Calculated properties

1. InAlPSb (Pmm2), +2% biaxial strain in the (001) plane, other dimensions held: PET-OMat-S (machine-learned potential) E$_{strain}$ 8.158 meV per atom, mean biaxial stress (tension positive) 2.230 GPa
2. MgZn$_2$O$_3$ (P3m1), P3m1-ordered, unlike-pair fraction 33%: HSE06@PBE calculated bandgap energy 2.98 eV; vs experimental value: MgZn2O3 (alloy, P63mc): band gap = 3.99 eV (film, optical transmission)
3. YLuO$_3$ (R3c), uniaxially strained by +0.75% along [11-20]: PBE (remark: doubtful: it includes the strain energy of another functional's geometry) E$_{strain}$ -0.305 meV per atom
4. CoNiCu2 (Pmm2), +1% uniaxial strain along [001]: PBEsol total magnetic moment per atom 0.50 μB per atom
5. Cd$_5$MgS$_3$Se$_3$ (P3m1): r2SCAN hole effective mass (harmonic mean over directions) 0.412 mₑ, isotropic shear modulus μ (Hill approximation) 16.49 GPa, E$_{Hill}$ 45.00 GPa, elastic modulus C$_{11}$ 82.89 GPa, elastic modulus C$_{12}$ 44.06 GPa
6. ScCuS$_2$ (P3m1), at 6 GPa: GW (G₀W₀@LDA) calculated direct band gap 2.662 eV; vs experimental value: ScCuS2 (P3m1) at ambient pressure: smallest direct gap = 2.3 eV (optical absorption)
7. W$_4$Mo$_3$ (Fmm2), uniaxially strained by -2% along [010]: PET-MAD-S 1.6 (machine-learned potential) E$_{strain}$ 5.866 meV per atom, σ$_{uniaxial}$ (tensile > 0) -5.867 GPa
8. BaSrFeBiO$_6$ (F-43m), at 6 GPa: HSE06 (remark: not the ground state) maximum local spin moment 3.089 μ_B